SnAsGe2 (Pmm2) by PET-OMat-S (machine-learned potential) (remark: without LO-TO splitting) => highest zone-center phonon frequency 166 cm⁻¹
rhombohedral SnSi4C5 (R3m, #160) by SevenNet-l3i5 (machine-learned potential) (remark: without LO-TO splitting) => highest zone-center phonon frequency 887 cm⁻¹
tetragonal LaCuTi2O6 (lanthanum copper titanium oxide) (P4/mmm, #123) by LDA (remark: without LO-TO splitting) => highest zone-center phonon frequency 818 cm⁻¹
Pb2ZnSSe2 (I-4m2), on the lattice of Cd2ZnSSe2 by r2SCAN (remark: without LO-TO splitting) => highest zone-center phonon frequency 296 cm⁻¹
trigonal magnesium plumbide (Mg2Pb) (P-3m1, #164) by EAM (force field) (remark: doubtful: it relaxed to a cell whose proportions differ from the given one's by over 8%; without LO-TO splitting) => highest zone-center phonon frequency 219 cm⁻¹
cubic TiW intermetallic (Pm-3m, #221), +2.4% uniaxial deformation along [111], cell otherwise fixed by PBEsol (remark: without LO-TO splitting) => highest zone-center phonon frequency 243 cm⁻¹
rhombohedral ZrSiC2 (R3m, #160), +2.25% axial strain in the [0001] direction by PBEsol (remark: without LO-TO splitting) => highest zone-center phonon frequency 733 cm⁻¹
monoclinic MgZnCl4 (magnesium zinc chloride) (C2/m, #12) by PBEsol+D3 (remark: without LO-TO splitting) => highest zone-center phonon frequency 343 cm⁻¹
orthorhombic Ag6ZnSi (silver zinc silicide) (Pmm2, #25) by PET-OMat-S (machine-learned potential) (remark: without LO-TO splitting) => highest zone-center phonon frequency 225 cm⁻¹
tetragonal W3MoO12 (tungsten molybdenum oxide) (I4mm, #107) by PET-OMat-S (machine-learned potential) (remark: without LO-TO splitting) => highest zone-center phonon frequency 996 cm⁻¹
Sc2InN3 (P-3m1) by PBEsol (remark: without LO-TO splitting) => highest zone-center phonon frequency 617 cm⁻¹
2H delafossite copper indium oxide, -3% (0001) biaxial strain, out-of-plane dimension fixed by PBEsol (remark: without LO-TO splitting) => highest zone-center phonon frequency 763 cm⁻¹ [experimental value: unstrained CuInO2 (3-layer polytype, R-3m): highest zone-centre phonon = 678 cm⁻¹ (powder, Raman)]
InScN2 (P3m1) by SevenNet-0 (machine-learned potential) (remark: without LO-TO splitting) => highest zone-center phonon frequency 552 cm⁻¹
orthorhombic titanium orthosilicate (TiSiO4) (Cmmm, #65), -2.25% biaxial strain parallel to (010) by rigid-ion Morse (force field) (remark: without LO-TO splitting) => highest zone-center phonon frequency 996 cm⁻¹
trigonal InGa2SbAs2 (P3m1, #156) by r2SCAN (remark: without LO-TO splitting) => highest zone-center phonon frequency 254 cm⁻¹
GaAl2B2N5 (R3m) by PBE (remark: without LO-TO splitting) => highest zone-center phonon frequency 1132 cm⁻¹